rev-vdW-DF2 gives B2CTe [R3m] a mean density of states in a window of roughly ±0.4 eV centred on EF of 0.207 states/eV per atom.
GGA-PBEsol predicts that rock-salt YSe has a mean density of states in a window of roughly ±0.4 eV centred on EF of 0.495 states/eV per atom.
GGA-PBE gives a (0001) thin film of Ti (around 9 Å in thickness) a work function φ of 4.44 eV.
GGA-PBEsol gives the (11-20) TaSi3C2Ge2 surface [P3m1, #156] (8.4 Å thin film) a work function φ of 4.65 eV.
MEAM (force field) predicts that MnFeNi2 [I-4m2, #119] (remark: not the ground state) has a V/N of 11.6 Å^3/atom.
GGA-PBEsol gives the point defect Mg_Al in CuPt-ordered InAlP2 [R3m, #160] (1 in every 7 substituted) a cell length a of 4.013 angstrom, a lattice parameter c of 19.81 angstrom, an average nearest-neighbor distance at the 4-coordinate dopant site of 2.526 angstrom and a per-atom volume change ΔV/V0 of 0.934 %.
GGA-PBEsol gives the point defect Se_P (site 3 of 6) in GaAlP2 [P3m1, #156] (dopant: Se, 16.7%) a cell length a of 3.912 angstrom, a lattice parameter c of 19.01 angstrom, an average nearest-neighbor distance at the 4-coordinate dopant site of 2.481 angstrom and a per-atom volume change ΔV/V0 of 3.587 %.
PET-OMAD-S (machine-learned potential) predicts that a neutral W-on-Mo antisite in WMoO6 [P4mm] (32-atom cell, from the pure elements) has an energy of formation of -0.90 eV.
GGA-PBEsol predicts that CsCl-type CoTi has a magnetic moment per atom of 0.43 μ_B/atom.
rSCAN predicts that Cu3TaSeS3 [R3m, #160] has a harmonic average of the effective mass of holes over crystal directions of 0.752 m0.
GGA-PBEsol predicts that the (110) zinc-blende GaAs surface (4.1 Å thin film) has a CBM depth below vacuum of 3.62 eV. Experimentally, it has an electron affinity of 4.07 eV (single crystal, (110) face, photoelectric threshold minus gap).
GGA-PBE predicts that the (11-20) CdHgS2 surface [P3m1, #156] (4.2 Å thin film) has an ionization potential of 5.92 eV.
GGA-PBEsol predicts that ZnO [P42/mnm] has a V/N of 12.3 Å^3/atom. In the lab, ZnO (P63mc) shows a volume of 11.90 Å³/atom (298 K, diffraction).
HSEsol predicts that Ga substituting for Sn in α-SnS [Pnma] (12.5% Ga) (remark: doubtful) has a total spin moment per cell of 0.500 μ_B and a largest atomic spin magnetic moment of 0.165 μ_B.
GGA-PBEsol predicts that a (11-20) thin film of Zr (thickness ~8 Å, Nb replacing the outermost Zr atoms) has a mean nearest-neighbor separation of 2.748 angstrom, a geometric thickness (center to center of the outermost atoms) of 5.318 angstrom and a shortest interatomic distance between a substituted site and the remainder of the film of 2.662 angstrom.
GGA-PBE gives As substituting for Si (next to 3 Co and 6 Ti) in TiCoSi [P-62m] (11.1% As) a cell length a of 6.044 angstrom, a lattice parameter c of 3.703 angstrom, an average nearest-neighbor distance at the 9-coordinate dopant site of 2.529 angstrom and a per-atom volume change ΔV/V0 of 0.457 %.